Computed values

PBEsol predicts that rock salt GaP has a DOS within ~0.2 eV of E_F of 0.531 states/eV per atom, a mean carrier speed at the Fermi energy of 8.338 10⁵ m/s and a total energy per atom referenced to the zinc-blende (B3) structure of 347.3 meV per atom. RPBE gives BaCaPd2Si2 in Pmm2 a DOS within ~0.2 eV of E_F of 0.802 states/eV per atom. PBEsol predicts that trigonal In₂PSb in P3m1 (-3.6% equibiaxial strain in (10-10)) has a DOS within ~0.2 eV of E_F of 0.054 states/eV per atom, a strain energy per atom of 24.98 meV per atom and a mean in-plane stress (negative in compression) of -3.586 GPa. LDA predicts that 6R-TaSe₂ (initial symmetry R3m, configuration 2) has a DOS within ~0.2 eV of E_F of 0.600 states/eV per atom. PBEsol predicts that Hf5C2N3 in R-3m has a DOS within ~0.2 eV of E_F of 0.228 states/eV per atom. r2SCAN+rVV10 gives CoAl in R-3m (+0.5% biaxial strain in the (0001) plane) a DOS within ~0.2 eV of E_F of 0.621 states/eV per atom, a mean carrier speed at the Fermi energy of 3.522 10⁵ m/s, a spin polarisation in the vicinity of the Fermi level of -48.99 % and a largest local magnetic moment (spin contribution) of 1.790 μ_B. PBEsol gives hexagonal Zr₃Cu₄Ga₂ in P-62m a DOS within ~0.2 eV of E_F of 0.555 states/eV per atom. r2SCAN gives tetragonal HfRuSe₄ in P4/mmm a DOS within ~0.2 eV of E_F of 0.319 states/eV per atom. RPBE gives tetragonal NiCu₂Zn in P4/mmm (+1% equibiaxial strain in (001)) a DOS within ~0.2 eV of E_F of 0.306 states/eV per atom, a mean carrier speed at the Fermi energy of 6.110 10⁵ m/s, a strain energy per atom of 1.108 meV per atom and a mean in-plane stress (negative in compression) of 1.506 GPa. PBEsol predicts that face-centered cubic Al (at 16 gigapascals) has a DOS within ~0.2 eV of E_F of 0.342 states/eV per atom, a mean carrier speed at the Fermi energy of 14.76 10⁵ m/s, an orientationally averaged unscreened plasma frequency of 12.43 eV and a direction-averaged ρλ of 5.146 10⁻¹⁶ Ω m². Experiment gives Al (Fm-3m) at ambient pressure a plasma energy of 12.5 eV (298 K, intraband Drude strength, optical) and a product of resistivity and mean free path of 7.6 10⁻¹⁶ Ω m² (single crystal, by Fuchs' model, residual resistivity against thickness). PBEsol gives B2 CoFe (remark: doubtful) a DOS within ~0.2 eV of E_F of 0.677 states/eV per atom. PBE predicts that cubic SiSn in Fm-3m has a DOS within ~0.2 eV of E_F of 0.546 states/eV per atom and a mean carrier speed at the Fermi energy of 12.74 10⁵ m/s.